| Formula | Symmetry | System | Theory | Remark | Result | observed |
|---|---|---|---|---|---|---|
| MnP-type NiGe(100) surface | - | 7.9-Å-thick slab | DFT-PBE | - | work function φ 4.6 eV | - |
| ordered Mg0.2Zn0.8Te(11-20) surface | R3m | 8.7-Å-thick slab | WC | doubtful: it includes the strain energy of another functional's geometry | surface formation energy 0.3 J/m2 | - |
| ordered Si0.5Ge0.5 | P6_3/mmc | - | DFT-PBEsol | - | average volume per atom 21 Å^3/atom | - |
| InGaAlN3 | Cm | - | DFT-PBEsol | - | lattice parameter a 10.84 Å; lattice parameter b 3.247 Å; c-axis lattice parameter 4.621 Å; ρ 5.726 g/cc; nearest-neighbor distance averaged over all atoms 1.942 Å; conventional unit cell angle β 115.2 ° | - |
| ordered GaTe0.5S0.5 | - | 2D slab | DFT-HSE06 | doubtful | EA 3.7 eV | - |
| Co2Al | P-3m1 | neutral V_Al defect, supercell of 36 atoms, under aluminum-rich conditions | DFT-r2SCAN | doubtful: it includes the strain energy of another functional's geometry | E_form 3.0 eV | - |
| WMoS2Se2 | Pm | 2D slab, 2-layer | HSE06@PBE | - | computed band-gap energy 1.4 eV | WMoS2Se2 (alloy, P63/mmc): optical gap 1.74 eV (nanostructure, UV-Vis absorbance) |
| CdGa4As4Se(11-20) surface | R3m | 6.2-Å-thick slab | DFT-PBE | - | ionization energy 5.1 eV | - |
| B1 AgCl(001) surface | - | 11.2-Å-thick slab | DFT (LDA) | doubtful: it includes the strain energy of another functional's geometry | surface formation energy 0.4 J/m2 | - |
| BaPbSn2F8 | C2/m | - | rev-vdW-DF2 | - | average volume per atom 19 Å^3/atom | - |
| ScGaAl2N4 | Pm | Cd substituting for Al (site 2 of 2), 1 in 8 | DFT-PBEsol | - | lattice parameter a 5.086 Å; lattice parameter b 3.259 Å; c-axis lattice parameter 5.716 Å; average nearest-neighbor distance at the 4-coordinate dopant site 2.220 Å; relative change in volume per atom 2.392 % | - |
| ordered GaAs0.75P0.25 | P-43m | - | DFT-PBE | - | ΔH_f -0.4 eV/atom | - |
| In3NP2 | Pm | Ge substituting for N (site 2 of 2), 1 in 4 | DFT-r2SCAN | - | lattice parameter a 6.880 Å; lattice parameter b 4.063 Å; c-axis lattice parameter 9.908 Å; average nearest-neighbor distance at the 4-coordinate dopant site 2.584 Å; relative change in volume per atom 5.476 % | - |
| LiBaF3 | Pm-3m | Zn substituting for Li, 1 in 8 | revPBE | doubtful: it includes the strain energy of another functional's geometry | substitutional energy 5.8 eV | - |
| ordered Al0.75Ga0.25N | P-43m | - | PBEsol+D3(BJ)-ATM | - | static dielectric constant ε_0 9 | - |
| WTeS | Cm | - | rev-vdW-DF2 | - | average volume per atom 22 Å^3/atom | - |